Calculated properties

[DFT (PBEsol)] Ti5VN6 (space group No. 12), (1 0 0) surface, 18.8 Å thick film: electron work function = 3.04 eV
[PBE+D3(BJ)] In3Al2P3As2 (space group Cm), neutral In vacancy (site 2 of 3), 30-atom cell: calculated widest band gap in the vicinity of the Fermi level = 0.297 eV, calculated energy gap between occupied and unoccupied states = 0.000 eV
[rVV10] SnCuO2 (space group No. 99): volume per atom = 16.2 Å³/atom
[DFT (r2SCAN)] α-silicon nitride, S atom occupying a N lattice site (S_N) (site 4 of 4), substitution level 1/16: M_tot per cell = 1 μB, maximum atom-resolved spin moment = 0.076 μB
[DFT (PBE)] zinc-blende cadmium sulfide (space group No. 216): unit cell dimension a = 5.932 angstrom, calculated density = 4.597 g cm⁻³, average nearest-neighbour interatomic distance = 2.569 angstrom, minimum nearest-neighbour distance = 2.569 angstrom [expt.: a = 5.832 Å (X-ray diffraction), density = 4.82 g/cm³ (cubic)]
[DFT (PBEsol)] ordered Si1.5Ge1.5N4 (space group No. 5): electron band mass = 0.37 m_e
[WC] Ga3Al3As3SbP2 (space group No. 157), Zn atom occupying a Ga lattice site (Zn_Ga), substitution level 1/9 (remark: doubtful: it includes the strain energy of another functional's geometry): substitutional energy = 0.70 eV
[DFT (PBEsol)] LuGa3 (space group No. 221), neutral Lu on the Ga site (Lu_Ga), Ga-rich limit, 32-atom supercell (remark: doubtful): formation energy = 2.82 eV
[DFT (r2SCAN)] Sn2Si3C4Ge (space group No. 156), (11-20) surface, 3.4 Å thick film: conduction band minimum below the vacuum level = 3.81 eV
[PET-OMat-S (machine-learned potential)] In4AlGaP4As2 (space group No. 21): modulus of rigidity (Hill average) = 32.85 GPa, VRH Young's modulus = 83.44 GPa, maximum phonon frequency at Γ (simulation cell) = 371.2 cm⁻¹, enthalpy of mixing ΔH_mix from the I-4m2 end members In2GaP2As and In2AlP2As = 0.561 meV/atom
[DFT (r2SCAN)] Fe3CoB2 (space group No. 42), (1 1 0) surface, 7.0 Å thick film: magnetization M = 1.37 μ_B/atom
[optB88-vdW] 1T-titanium diselenide (space group No. 164), Nb atom occupying a Ti lattice site (Nb_Ti), -3.6% (0001) epitaxial strain, dopant fraction 1/9 (remark: doubtful: it includes the strain energy of another functional's geometry): substitutional energy = 0.99 eV